DFT results

According to DFT-PBE, C15 ScAl2 [Fd-3m, cubic] (pressure: 10 GPa) (remark: without LO-TO splitting) has a highest-frequency Γ mode without LO–TO splitting of 545 cm^-1.
At the MACE-MPA-0 (machine-learned potential) level, MnB2VO6 [R-3] (remark: without LO-TO splitting) shows a highest-frequency Γ mode without LO–TO splitting of 1084 cm^-1.
At the PBE+D3(BJ) level, tetragonal BiOI [P4/nmm] (remark: without LO-TO splitting) shows a highest-frequency Γ mode without LO–TO splitting of 429 cm^-1.
At the DFT (LDA) level, CuAu-I ordered InGaAs2 (pressure: 6 GPa) (remark: without LO-TO splitting) shows a highest-frequency Γ mode without LO–TO splitting of 283 cm^-1.
According to DFT-PBE, MgAl2O4 [R3m] (remark: without LO-TO splitting) has a highest-frequency Γ mode without LO–TO splitting of 752 cm^-1. In the lab, MgAl2O4 (cubic spinel, Fd-3m) shows a highest zone-centre phonon of 768 cm⁻¹ (single crystal, confocal Raman).
According to DFT-PBEsol, α-cristobalite GeO2 [P41212] (-1.2% biaxial strain in the (001) plane) (remark: without LO-TO splitting) has a highest-frequency Γ mode without LO–TO splitting of 905 cm^-1. In experiments on unstrained GeO2 (rutile, P42/mnm), the highest zone-centre phonon is 870 cm⁻¹ (single crystal, B2g, Raman).
According to MACE-MPA-0 (machine-learned potential), CdInAlO4 [R3m] (remark: without LO-TO splitting) has a highest-frequency Γ mode without LO–TO splitting of 635 cm^-1.
According to DFT-PBE, Sc2AlN3 [I4/mmm] (-2.4% biaxial strain in the (110) plane) (remark: without LO-TO splitting) has a highest-frequency Γ mode without LO–TO splitting of 746 cm^-1.